Simulation summary

zinc-blende GeSi in F-43m by SCAN => computed Eg (direct) 2.092 eV
LiOsO3 in R-3c, +3% biaxial strain in the (0001) plane by r2SCAN => average volume per atom 10 Å³/atom
Rb2TeBrF6 in Fm-3m, on the lattice of Cs2TeBrF6 by WC => electronic DOS in a window of about ±0.2 eV centered on the Fermi energy 0.401 states/eV per atom
In2AlAsSb2 in Imm2, -3% biaxial strain in the (001) plane by r2SCAN => computed band-gap energy 0.2 eV
HfMo3N4 in P2/m by SCAN => electronic DOS in a window of about ±0.2 eV centered on the Fermi energy 0.439 states/eV per atom
As2ClITe2 in P3m1 by PBE+D3(BJ) => effective mass of electrons 0.23 m_e
cubic AlLaO3 in Pm-3m, +2.25% equibiaxial strain in (001) by MACE-MPA-0+D3(BJ) (machine-learned potential) => strain energy 12.33 meV per atom, average in-plane stress (tensile positive) 7.776 GPa
NaCr2S4 in P2/m by PBEsol => average volume per atom 19 Å³/atom
O8TaTiV2 in Pm by PBE => magnetic moment 0.2 Bohr magnetons per atom
Hf4AuCuAl6 in C2/m by PBE (remark: doubtful: it includes the strain energy of another functional's geometry) => E_form -0.5 eV atom⁻¹
CoNi2PtSi8 in P4mm by r2SCAN => electronic DOS in a window of about ±0.4 eV centered on the Fermi energy 0.178 states/eV per atom
Hf2Mo3N5 in I4/mmm by PBEsol => E_form -1.0 eV atom⁻¹
Al3AsNP in P3m1, under uniaxial strain of -2.4% in the [0001] direction by PBEsol => average volume per atom 17 Å³/atom
CoFe2Ni2Pd3 in Pmmm by LDA => lattice parameter a 3.573 angstrom, b-axis lattice constant 3.707 angstrom, cell parameter along the c axis 7.232 angstrom, volumetric mass density 10.53 g/cm³, mean distance to the closest neighbouring atom 2.504 angstrom, smallest first-neighbour distance of palladium 2.499 angstrom
Ta in Im-3m, at 6 GPa by spline MEAM (force field) => average volume per atom 18 Å³/atom [observed: Ta (Im-3m) at ambient pressure: volume = 18.06 Å³/atom (diffraction)]
zinc-blende CuCl in F-43m, started as R3m by GFN1-xTB (tight binding) => average volume per atom 21 Å³/atom [observed: volume = 19.90 Å³/atom (diffraction)]